Hf2V (P-3m1), -1% biaxial strain in the (0001) plane by PBE -> atomic volume 19 Å³/atom
TaNbAs2 (Imm2) by LDA -> bulk modulus K 193 GPa
Ba2LaIrO6 (R-3), +1.2% biaxial strain in the (0001) plane by PBE -> magnetic moment 0.2 μB/atom
CoFe2Pt (Pmm2) by r²SCAN (remark: doubtful: it includes the strain energy of another functional's geometry) -> formation energy -0.2 eV/atom
thortveitite-type O7Si2Y2 by PBEsol (remark: doubtful) -> directionally averaged hole effective mass (harmonic mean) 2.613 mₑ
HfO6Pb2Ti (Fm-3m) by r²SCAN -> computed bandgap energy 2.8 eV
Cs2I3Rb (I4/mmm), +3% uniaxial strain along [001], other dimensions held by r2SCAN+D3(BJ) -> computed Eg^dir 4.466 eV
TaTi2W3 (P3m1), -0.8% biaxial strain in the (0001) plane by rVV10 -> atomic volume 17 Å³/atom
MoN2W (P-6m2), +2% biaxial strain in the (0001) plane by PBE -> lowest optical phonon frequency at Γ (imaginary shown as negative) 96.33 cm-1
AlNi3 (Fm-3m), at 12 GPa by WC -> atomic volume 11 Å³/atom
Au2BaMn (P4/mmm), -1% biaxial strain in the (110) plane by PBE -> density of states within about 0.2 eV of the Fermi energy 0.638 states/eV per atom, average Fermi velocity 5.021 10⁵ m/s, degree of spin polarisation around EF -43.32 %, maximum atom-resolved spin moment 4.181 μB
Li2NbO6Ta (C2/m) by PBEsol (remark: doubtful) -> average electron effective mass 3.53 mₑ
CdS2Zn (P3m1) by PBEsol+D3 -> directionally averaged hole effective mass (harmonic mean) 0.443 mₑ
MnO6Sr2V (P4/mmm) by PET-OMat-S (machine-learned potential) -> bulk modulus K 109 GPa
HfN (F-43m), +2% biaxial strain in the (110) plane by PBE -> density of states within about 0.2 eV of the Fermi energy 0.330 states/eV per atom, average Fermi velocity 7.322 10⁵ m/s
Cd2HgMgSe4 (Pmm2), +3% uniaxial strain along [010], other dimensions held by PBE -> average electron effective mass 0.06 mₑ
MgO2Zn (P3m1) by MACE-MPA-0 (machine-learned potential) -> G_VRH 43.45 GPa, Hill-averaged Young's modulus 116.9 GPa, single-crystal elastic constant C11 194.5 GPa, single-crystal elastic constant C12 107.1 GPa, single-crystal elastic constant C13 90.06 GPa, single-crystal elastic constant C33 173.7 GPa
LaLuO3 (R-3c) by SevenNet-0+D3(BJ) (machine-learned potential) -> atomic volume 15 Å³/atom
η2-AlCu (C2/m) by PET-OMat-S (machine-learned potential) -> atomic volume 14 Å³/atom; vs measured: volume = 14.03 Å³/atom (diffraction)
C5GeSi5Sn (P3) by PET-OMat-S (machine-learned potential) -> single-crystal elastic constant C44 98.63 GPa, isotropic Poisson ratio (VRH) 0.180, theoretical Vickers hardness (Hv, empirical model) 19.47 GPa, polycrystalline P-wave velocity 8.841 km s⁻¹, vt (polycrystal) 5.522 km s⁻¹, Debye temperature from elastic constants 773.8 K
Cd5S4Se (Cm) by r²SCAN -> cell parameter a 13.92 Å, lattice constant b 4.197 Å, c lattice constant 10.28 Å, mass per unit volume 4.893 g/cc, ⟨dNN⟩ 2.557 Å, ∠(a, c) of the conventional cell 119.6 °
HfZrO4 (Pc), +1.5% biaxial strain in the (001) plane by PET-OMat-S+D3(BJ) (machine-learned potential) -> strain energy 6.378 meV per atom, direction-averaged in-plane stress σip (positive for tension) 5.815 GPa
AgCuInSn (P3m1) by r²SCAN -> density of states within about 0.2 eV of the Fermi energy 0.367 states/eV per atom, average Fermi velocity 9.909 10⁵ m/s
MoSeTe (P-6m2) by LDA -> computed bandgap energy 0.6 eV